{"formula": "cubic Zn₆Si₂NF", "sg": "Fm3̄m", "xc": "PBEsol", "lowest optical phonon frequency at Γ (imaginary shown as negative) [cm^-1]": -150.4}
{"formula": "cubic SrVS₃", "sg": "Pm3̄m", "case": "on the lattice of SrSiS3", "xc": "r2SCAN", "bulk modulus K [GPa]": 84}
{"formula": "SrReF6", "sg": "R-3m", "xc": "DD-RSH-CAM", "largest local magnetic moment (spin contribution) [μB]": 1.886}
{"formula": "MgPb4S4Se", "sg": "R3m", "xc": "HSE06", "E_f [eV per atom]": -0.71}
{"formula": "cubic ReNi₇", "sg": "Fm3̄m", "xc": "SevenNet-0 (machine-learned potential)", "speed of sound (longitudinal, polycrystalline) [km/s]": 5.414, "transverse elastic wave velocity in the polycrystal [km/s]": 2.509, "ΘD (elastic) [K]": 374.7}
{"formula": "monoclinic WHf₃S₄Se₄", "sg": "Cc", "xc": "PBEsol", "cell volume per atom [Å3/atom]": 21.8}
{"formula": "monoclinic Pb₃P₂O₈", "sg": "C2/m", "xc": "rev-vdW-DF2", "remark": "doubtful: it relaxed to a cell whose proportions differ from the given one's by over 8%", "cell volume per atom [Å3/atom]": 13.6, "observed": "Pb3P2O8 (C2/c): volume = 15.05 Å³/atom (diffraction)"}
{"formula": "CsTiSe2", "sg": "C2/c", "case": "-3% biaxial strain in the (100) plane", "xc": "r2SCAN", "remark": "doubtful", "electron effective mass m* [m_e]": 2.03}
{"formula": "trigonal ScGe₂SbTe₅", "sg": "P3m1", "case": "-2% biaxial strain in the (0001) plane", "xc": "M11", "theoretical bandgap energy [eV]": 3.76}
{"formula": "orthorhombic TlNbF₈", "sg": "Amm2", "xc": "GW (G0W0@r2SCAN)", "absorption edge at α = 10 μm⁻¹ [eV]": 6.213, "spectral reflectance at 589 nm [%]": 5.710, "refractive index at a wavelength of 589 nm": 1.628, "imaginary part of the refractive index at 589 nm": 0.000, "refractive index at a wavelength of 193 nm": 1.920, "imaginary part of the refractive index at 193 nm": 0.169}
{"formula": "tetragonal KV₂S₂O", "sg": "P4/mmm", "xc": "r2SCAN", "E_f [eV per atom]": -1.78}
{"formula": "tetragonal MgAu₂SiS₄", "sg": "I4̄2m", "xc": "r2SCAN", "remark": "without LO-TO splitting", "highest Γ-point phonon frequency [cm^-1]": 483}
{"formula": "SbAlB2P4", "sg": "P3m1", "case": "on the lattice of GaAlB2P4", "xc": "HSE06", "theoretical bandgap energy [eV]": 0.00}
{"formula": "monoclinic Ag₂CdSiS₂Se₂", "sg": "C2", "xc": "PBEsol+D3(BJ)", "directional harmonic mean hole mass ⟨1/mh*⟩⁻¹ [m_e]": 0.996}
{"formula": "Ni2AgIn2", "sg": "P3m1", "xc": "HSE06", "theoretical bandgap energy [eV]": 0.00}
{"formula": "tetragonal Ag₂Hg₂TiS₄", "sg": "I4̄2m", "xc": "r2SCAN", "remark": "without LO-TO splitting", "highest Γ-point phonon frequency [cm^-1]": 374}
{"formula": "rhombohedral In₅Ga₃As₅Sb₃", "sg": "R3m", "case": "-1.2% biaxial strain in the (0001) plane", "xc": "CHGNet 0.3.0+D3(BJ) (machine-learned potential)", "remark": "doubtful: it relaxed to a cell whose proportions differ from the given one's by over 8%", "cell volume per atom [Å3/atom]": 27.6}
{"formula": "LuMn6Se8", "sg": "Fm-3m", "xc": "PET-OMat-S (machine-learned potential)", "remark": "not the ground state", "cell volume per atom [Å3/atom]": 29.7}
{"formula": "Y2SeO6", "sg": "I-42m", "case": "-2% biaxial strain in the (110) plane", "xc": "HSE06", "theoretical bandgap energy [eV]": 5.48}
{"formula": "rhombohedral ordered Ba₀.₈Ca₀.₂Te", "sg": "R3̄m", "xc": "GW (G0W0@HSE06)", "theoretical bandgap energy [eV]": 2.54}
{"formula": "orthorhombic Pd₆CuAl₂", "sg": "Fmmm", "xc": "r2SCAN+rVV10", "E_f [eV per atom]": -0.62}
{"formula": "tetragonal PbMgPF", "sg": "P4/nmm", "xc": "GLLB-SC", "directional harmonic mean hole mass ⟨1/mh*⟩⁻¹ [m_e]": 1.666}
{"formula": "TiMo3S6Te2", "sg": "P3m1", "case": "-1.6% biaxial strain in the (0001) plane", "xc": "rev-vdW-DF2", "average DOS within approximately ±0.4 eV of the Fermi level [states/eV per atom]": 0.270, "E_strain [meV/atom]": 7.381, "average in-plane stress (σxx + σyy)/2 (tensile > 0) [GPa]": -3.715}
{"formula": "tetragonal Ti₂Cu₂Co₂ZnAl", "sg": "P4̄m2", "case": "on the lattice of Ti2Ir2Co2ZnAl", "xc": "MS0", "average DOS within approximately ±0.2 eV of the Fermi level [states/eV per atom]": 0.893}
{"formula": "YAl2Hf3C5N", "sg": "P1", "xc": "PET-OMAD-S (machine-learned potential)", "bulk modulus K [GPa]": 159}
{"formula": "monoclinic Pb₆S₂SeTe₃", "sg": "C2/m", "case": "+1.5% biaxial strain in the (001) plane", "xc": "r2SCAN", "median energy of optical transitions [eV]": 2.599, "E_strain [meV/atom]": 2.954, "average in-plane stress (σxx + σyy)/2 (tensile > 0) [GPa]": 1.023}
{"formula": "B19 TiAu", "sg": "Pmma", "case": "+1.5% uniaxial strain along [010]", "xc": "PBEsol+DMFT", "maximum long-time d-shell magnetic moment in the paramagnetic phase [μB]": 0.595, "highest instantaneous on-site magnetic moment of the d electrons [μB]": 1.748, "mass enhancement m*/m": 1.630}
{"formula": "monoclinic CrMn₃P₄", "sg": "Pm", "xc": "PBEsol", "total magnetic moment per atom [μ_B/atom]": 0.38}
{"formula": "ZnTe", "sg": "Pnma", "case": "at 0.5 GPa", "xc": "PBEsol", "cell volume per atom [Å3/atom]": 27.9, "observed": "ZnTe (F-43m) at ambient pressure: volume = 28.08 Å³/atom (diffraction)"}
{"formula": "tetragonal InGaAlTe₄", "sg": "P4̄2₁m", "case": "P-4 order with 33% unlike pairs", "xc": "PBEsol", "D_calc [g/cm3]": 5.272, "mean nearest-neighbour (NN) spacing [Å]": 2.676, "lattice parameter a [Å]": 6.642, "unit-cell parameter c [Å]": 10.31}
{"formula": "L12 Fe₃Ga", "xc": "PBEsol", "local orbital moment on the most magnetic species [μB]": 0.059}
{"formula": "orthorhombic Ta₂Ag", "sg": "Fmmm", "xc": "MACE-MPA-0 (machine-learned potential)", "remark": "without LO-TO splitting", "highest Γ-point phonon frequency [cm^-1]": 148}